DFT results

Within PET-OMAD-S (machine-learned potential), ScGaN$_2$ in No. 156 is found to have an energy difference ΔE with respect to the P-3m1 ordered configuration of 1.431 meV per atom.

Within GGA-PBE, AgNiO$_2$ in No. 166 (at a pressure of 5 GPa) is found to have a magnetic moment per atom of 0.2 Bohr magnetons per atom.

Within rev-vdW-DF2, ScGe$_2$SbS$_5$ in No. 156 is found to have a harmonic mean of the directional hole effective masses of 1.277 m_e.

Within GGA-PBEsol, BaSrTi$_2$O$_6$ in No. 99 (under biaxial strain of +1.5% in the (001) plane) is found to have a conduction-band effective mass of 0.58 m_e.

Within GGA-PBE, Hf$_4$PtSi$_3$ in No. 6 is found to have an average distance from the Hf site to its 7 nearest neighbors of 2.805 Å.

Within HSE06@PBE, K5RbS6 in Amm2 (-4.5% biaxial strain in the (100) plane, other dimensions held) is found to have a computed electronic band gap of 2.5 eV.

CdSnS2 in P4mm was studied in rev-vdW-DF2, where its formation energy equals -0.4 eV/atom.

HfTiO$_4$ in No. 119 (at a pressure of 15 GPa) was studied in GGA-PBE (remark: without LO-TO splitting), where its highest-frequency Γ mode without LO–TO splitting equals 733 cm^-1.

In experiments on CdS (F-43m), the highest zone-centre phonon is 246 cm⁻¹ (film, 4.1 nm, 100 K, in situ resonant Raman). rock-salt CdS in No. 225 was studied in r²SCAN (remark: without LO-TO splitting), where its highest-frequency Γ mode without LO–TO splitting equals 139 cm^-1.

Within PBE+U, CsVF$_5$ in No. 26 is found to have a formation energy of -3.2 eV/atom.

Within SevenNet-l3i5 (machine-learned potential), Cr$_6$PSb$_5$ in No. 155 is found to have a formation energy of 0.0 eV/atom.

SnSi$_5$C$_6$ in No. 156 was studied in MACE-MPA-0 (machine-learned potential), where its G$_{VRH}$ equals 132.7 GPa, its Young's modulus (Voigt–Reuss–Hill average) equals 325.6 GPa, its elastic constant C$_{11}$ equals 390.4 GPa, its elastic constant C$_{12}$ equals 115.1 GPa, its elastic constant C$_{13}$ equals 78.78 GPa and its elastic constant C$_{33}$ equals 461.4 GPa.

CuAu-I ordered InGaAs$_2$ (under biaxial strain of -1.5% in the (001) plane) was studied in GGA-PBE, where its unit-cell parameter a equals 4.151 Å, its c-axis lattice parameter equals 6.080 Å, its mass density equals 5.300 g/cm³, its average nearest-neighbor distance equals 2.540 Å, its d$_{min}$(Ga–first shell) equals 2.505 Å and its longest Ga–neighbour distance in the first coordination sphere equals 2.505 Å.

Within LDA, Mg2CdZnO4 in P4/mmm is found to have a computed minimum vertical band gap of 2.479 eV.

Pt2RuNiSi4 in Pm was studied in GGA-PBEsol, where its magnetic moment per atom equals 0.0 Bohr magnetons per atom.

Within HSE06@PBE, NaLiNb$_2$O$_6$ in No. 146 ([0001] axis strained uniaxially by +3%) is found to have a computed electronic band gap of 5.2 eV.